{"compound": "lead cadmium telluride (Pb3CdTe4)", "space_group": "R-3m, #166", "method": "PET-OMat-S (machine-learned potential)", "lowest optical-branch frequency at the BZ center (negative for an imaginary mode) [cm⁻¹]": 10.89}
{"compound": "MgCdSTe", "space_group": "R3m, #160", "system": "ε_biax = +0.5% in the (11-20) plane", "method": "PBE0@PBE", "theoretical band gap [eV]": 2.07}
{"compound": "intermetallic Fe3Co2Pd", "space_group": "P4/mmm, #123", "method": "revPBE", "DOS within ~0.2 eV of E_F [states/eV per atom]": 0.628, "spin polarization near the Fermi level [%]": -56.82, "largest atomic spin magnetic moment [μ_B]": 2.921}
{"compound": "copper cobalt oxide (CuCo5O8)", "space_group": "F-43m, #216", "method": "DFT (PBEsol)", "magnetization M [Bohr magnetons per atom]": 0.27}
{"compound": "tin bismuth bromide (SnBiBr)", "space_group": "P3m1, #156", "method": "rVV10", "lowest optical-branch frequency at the BZ center (negative for an imaginary mode) [cm⁻¹]": 45.76}
{"compound": "chromium tungsten molybdenum nitride (Cr2WMoN4)", "space_group": "P3m1, #156", "method": "DFT (PBEsol)", "remark": "doubtful", "average volume per atom [Å³ per atom]": 9.0}
{"compound": "barium aluminum tantalum oxide (Ba2AlTaO6)", "space_group": "P4/mmm, #123", "method": "HSE06@PBE", "theoretical lowest direct band-gap energy E_dir [eV]": 3.160}
{"compound": "rubidium niobium sulfide (RbNbS3)", "space_group": "Amm2, #38", "method": "PBE0", "theoretical band gap [eV]": 1.36}
{"compound": "ordered Si0.5Sn0.5", "space_group": "R-3m, #166", "method": "r2SCAN meta-GGA", "lowest optical-branch frequency at the BZ center (negative for an imaginary mode) [cm⁻¹]": 57.00}
{"compound": "cadmium sulfide (CdS)", "space_group": "P63mc, #186", "system": "uniaxially strained by -1.5% along [0001]", "method": "Stillinger-Weber (force field)", "average volume per atom [Å³ per atom]": 24.6, "lab value": "unstrained CdS (F-43m): volume = 24.81 Å³/atom (diffraction)"}
{"compound": "Fe5B2Si", "space_group": "I4/mcm", "system": "-0.75% uniaxial strain along [001]", "method": "DFT (PBEsol)", "magnetization M [Bohr magnetons per atom]": 1.09, "lab value": "unstrained Fe5B2Si (tetragonal Cr5B3 type, I4/mcm): saturation moment per atom = 1.133 μB (ceramic, 5 K, SQUID magnetometry)"}
{"compound": "intermetallic CuCoAl2", "space_group": "P4/mmm, #123", "method": "PET-OMat-S (machine-learned potential)", "remark": "without LO-TO splitting", "top zone-centre optical mode [cm⁻¹]": 354}
{"compound": "face-centered cubic Pt", "method": "DFT-LDA", "average volume per atom [Å³ per atom]": 14.7, "lab value": "volume = 15.09 Å³/atom (diffraction)"}
{"compound": "lead strontium titanium oxide (PbSrTi2O6)", "space_group": "P4mm, #99", "method": "DFT (PBEsol)", "mass density [g/cm^3]": 6.724, "nearest-neighbor distance averaged over all atoms [Å]": 2.055, "lattice parameter a [Å]": 3.898, "length of lattice vector c [Å]": 7.907, "mean bond length between the Pb site and its 12 nearest neighbours [Å]": 2.791}
{"compound": "ordered Hf0.6Zr0.4N", "space_group": "C2/m, #12", "method": "DFT (PBE)", "lattice parameter a [Å]": 10.19, "cell parameter along the b axis [Å]": 4.560, "length of lattice vector c [Å]": 7.203, "mass density [g/cm^3]": 11.04, "nearest-neighbor distance averaged over all atoms [Å]": 2.256, "β angle of the conventional unit cell [degrees]": 134.9}
{"compound": "hafnium carbide (Hf3C2)", "space_group": "R3m, #160", "method": "DFT (PBE)", "DOS within ~0.2 eV of E_F [states/eV per atom]": 0.452}
{"compound": "AlPO4", "space_group": "I-4", "method": "r2SCAN meta-GGA", "mass density [g/cm^3]": 2.186, "lattice parameter a [Å]": 5.008, "length of lattice vector c [Å]": 7.386, "mean bond length between the Al site and its 4 nearest neighbours [Å]": 1.736, "lab value": "a = 4.85, c = 6.6 Å (diffraction); AlPO4 (berlinite (trigonal), P3121): density = 2.62 g/cm³ (from lattice parameters)"}
{"compound": "MnNBr", "space_group": "P-6m2, #187", "system": "at the lattice parameters of ReNBr", "method": "HSE06 hybrid DFT", "largest atomic spin magnetic moment [μ_B]": 4.242}
{"compound": "InGaSeTe", "space_group": "P-6m2", "system": "+1% biaxial strain in the (0001) plane", "method": "r2SCAN+rVV10", "strain energy [meV atom⁻¹]": 1.488, "⟨σ_∥⟩ (tension positive) [GPa]": 0.825}
{"compound": "hcp Y", "space_group": "P63/mmc", "system": "-1.2% biaxial strain in the (0001) plane", "method": "DFT (PBEsol)", "lowest optical-branch frequency at the BZ center (negative for an imaginary mode) [cm⁻¹]": 85.31}
{"compound": "GeSb2S2Te2", "space_group": "I-4m2, #119", "method": "r2SCAN meta-GGA", "lattice parameter a [Å]": 5.766, "length of lattice vector c [Å]": 11.86, "mass density [g/cm^3]": 5.352, "nearest-neighbor distance averaged over all atoms [Å]": 2.831}
{"compound": "scheelite-type SrMoO4", "space_group": "I41/a", "system": "+2% uniaxial strain along [001]", "method": "PET-MAD-S 1.6 (machine-learned potential)", "strain energy [meV atom⁻¹]": 1.368, "longitudinal stress in uniaxial tension (+) or compression (−) [GPa]": 1.543}
{"compound": "cesium manganese sulfide (Cs2MnS2)", "space_group": "Ibam, #72", "method": "DFT (PBEsol)", "largest atomic spin magnetic moment [μ_B]": 4.014}
{"compound": "magnesium chromium oxide (Mg2Cr3O8)", "space_group": "P63mc, #186", "method": "r2SCAN meta-GGA", "magnetization M [Bohr magnetons per atom]": 0.46}